Computed values

hybrid DFT (HSE06) predicts that rhombohedral CoSnO3 [No. 148] has a maximum atom-resolved spin moment of 2.737 Bohr magnetons.
hybrid DFT (HSE06) predicts that orthorhombic Au2GeSe3 [No. 44] has a calculated band gap of 0.0 eV.
TM gives tetragonal TiNbCo4Ag2 [No. 115] (remark: doubtful: it includes the strain energy of another functional's geometry) a heat of formation of 0.1 eV/atom.
MN12-SX gives cubic Ba3BiO [No. 221] (biaxial ε_∥ = +1%, (111) plane) a D(E) averaged from about 0.2 eV below to about 0.2 eV above E_F of 0.535 states/eV per atom.
DFT (r2SCAN) predicts that monoclinic NiSi [No. 15] has a cell volume per atom of 11 Å^3/atom. When NiSi (Pnma) is measured, the volume is 12.09 Å³/atom (diffraction).
PBEsol+DMFT predicts that cubic Fe6PtPd [No. 225] has a largest long-lived d-shell local moment in the paramagnetic state of 2.041 Bohr magnetons and a max. d-shell μ_inst of 2.514 Bohr magnetons.
rVV10 gives cubic UPd4Al [No. 216] a cell volume per atom of 18 Å^3/atom.
MACE-MPA-0 (machine-learned potential) predicts that monoclinic Ag2HfSSe2 [No. 12] has a heat of formation of -0.7 eV/atom.